Simulation summary

trigonal Sc₂GeSb₂Te₇ (space group P-3m1), +2% biaxial strain in the (0001) plane | B3PW91 | theoretical energy band gap: 1.3 eV
rhombohedral lithium iron tin oxide (LiFeSn₂O₆) (space group R3) | OFR2 (remark: not the ground state) | theoretical energy band gap: 1.1 eV
tetragonal ordered Mg₀.₇₅Zn₀.₂₅Se (space group I-42m) | HSE | theoretical energy band gap: 3.3 eV
orthorhombic InGa₆As₅Sb₂ (space group Imm2) | HSEsol | theoretical energy band gap: 0.4 eV
Cd5S3Te2 (space group I-4m2), -2.25% uniaxial strain along [001] | WC | theoretical energy band gap: 0.4 eV; vs experimental value: CdS0.6Te0.4 (alloy): optical gap 1.54 eV (film, direct allowed transition, Tauc plot)
triclinic SnC₂N₂O₂ (space group P-1) | HSE | theoretical energy band gap: 4.1 eV
monoclinic K₂HfCl₂I₄ (space group C2/m), +2.4% uniaxial strain along [001], other dimensions held | GGA-PBEsol | theoretical energy band gap: 2.1 eV
hexagonal Sr-Cd-Al compound SrCd₂Al₃ (space group P6/mmm) | HSE | theoretical energy band gap: 0.0 eV
orthorhombic Au-Cu-Zn compound AuCuZn₂ (space group Pmmn) | r²SCAN+SOC | theoretical energy band gap: 0.0 eV
kesterite Cu2ZnSnSe4 (space group I-4), +3% shear strain between [110] and [001] | HISS | theoretical energy band gap: 1.4 eV; vs experimental value: unstrained Cu2ZnSnSe4 (tetragonal (kesterite or stannite), I-4): band gap 0.93 eV (300 K, spectroscopic ellipsometry)
monoclinic Mg₃Te₂S (space group Cc), -1.5% biaxial strain in the (001) plane | HSE | theoretical energy band gap: 3.3 eV
tetragonal barium cobalt antimonide (BaCo₂Sb₂) (space group I4/mmm), on the lattice of BaRh2Sb2 | HISS (remark: doubtful: the cell isn't fully relaxed) | theoretical energy band gap: 0.0 eV
tetragonal sodium uranium oxide (Na₂UO₄) (space group I4/mmm) | HISS+SOC | theoretical energy band gap: 4.3 eV
rhombohedral ordered InAs₀.₇₅Sb₀.₂₅ (space group R3m), -0.5% biaxial strain in the (0001) plane | r²SCAN | theoretical energy band gap: 0.0 eV
trigonal ordered Mg₀.₅Zn₀.₅O (space group P3m1), 2 + 2 superlattice | HSE | theoretical energy band gap: 3.3 eV; vs experimental value: Mg0.5Zn0.5O (alloy, P63mc): band gap 4.5 eV (film)
Sc2PdLi (space group Immm) | HISS | theoretical energy band gap: 0.0 eV